First-principles data

Within rev-vdW-DF2, SnPt₂S₃Se₃ in P3m1 is found to have a formation energy of -0.39 eV/atom.

MoPtS₄ in C2/m was studied in rVV10, where its formation energy equals -0.46 eV/atom.

CaSbI in Fmmm was studied in PBE, where its formation energy equals -0.87 eV/atom.

CdI2-type magnesium dibromide was studied in SevenNet-0+D3(BJ) (machine-learned potential), where its formation energy equals -1.76 eV/atom. Measurements on it find a formation enthalpy of -517 kJ/mol (trigonal).

CoNi₂Mn in P2/m was studied in LDA (remark: doubtful), where its formation energy equals 0.06 eV/atom.

KAgN₂O₄ in Cm was studied in PBE+D3(BJ), where its formation energy equals -0.67 eV/atom.

LaYLuScO₆ in R3 was studied in MACE-MPA-0 (machine-learned potential), where its formation energy equals -3.63 eV/atom.

B11 TiCu was studied in LDA, where its formation energy equals -0.16 eV/atom. In experiments on it, the formation enthalpy is -19.2 kJ/mol, or -0.0995 eV/atom (powder, high-temperature calorimetry).

tantalum monosulfide in P6̄m2 was studied in PBEsol, where its formation energy equals -0.86 eV/atom.

Within rev-vdW-DF2, In₃GaAl₂N₆ in Cm (remark: doubtful: it includes the strain energy of another functional's geometry) is found to have a formation energy of -0.57 eV/atom.

germanium disulphide in P4₂/nmc was studied in MACE-MPA-0 (machine-learned potential) (remark: doubtful: it includes the strain energy of another functional's geometry), where its formation energy equals -0.24 eV/atom. As measured, GeS2 (phase not stated) has a formation enthalpy of -125.4 kJ/mol, or -0.4332 eV/atom (298 K).

CuBiC₂O₆ in R3̄ was studied in PBEsol, where its formation energy equals -1.20 eV/atom.

Within PBEsol, LiInSn₂O₆ in Pmm2 is found to have a formation energy of -1.58 eV/atom.

NiSi in P63/mmc (started as wurtzite) was studied in MACE-MPA-0 (machine-learned potential), where its formation energy equals -0.05 eV/atom. Experimentally, NiSi (Pnma) has a formation enthalpy of -86.3 kJ/mol, or -0.447 eV/atom.

Within MACE-MPA-0 (machine-learned potential), LiOsCa₂O₆ in Fm3̄m is found to have a formation energy of -2.10 eV/atom.

Mg₄CuS₅ in I4/mmm was studied in PBE, where its formation energy equals -1.18 eV/atom.

Ge₂SbAuO₅ in P3m1 was studied in SevenNet-0 (machine-learned potential) (remark: doubtful: it includes the strain energy of another functional's geometry), where its formation energy equals -0.74 eV/atom.

Within r2SCAN, CuRu₃Al₂ in P3̄m1 (remark: doubtful: it includes the strain energy of another functional's geometry) is found to have a formation energy of -0.30 eV/atom.

Within PBE+SOC, Ti₂HfTa₂Si₅ in R3m (remark: doubtful: it includes the strain energy of another functional's geometry) is found to have a formation energy of -0.31 eV/atom.

RbTe₂Se₆ in R3̄m was studied in r2SCAN, where its formation energy equals -0.07 eV/atom.

PbCdSSe in P-6m2 was studied in r²SCAN+rVV10 (remark: doubtful: it includes the strain energy of another functional's geometry), where its formation energy equals -0.45 eV/atom.

SnHfO₄ in I4₁md was studied in r2SCAN (remark: doubtful: it includes the strain energy of another functional's geometry), where its formation energy equals -2.86 eV/atom.

Within PET-OMAD-S (machine-learned potential), HgMgS₂ in P6₃mc is found to have a formation energy of -0.80 eV/atom.

Within r2SCAN, K₂CdSe₂O₆ in R3̄m (remark: doubtful: it includes the strain energy of another functional's geometry) is found to have a formation energy of -1.43 eV/atom.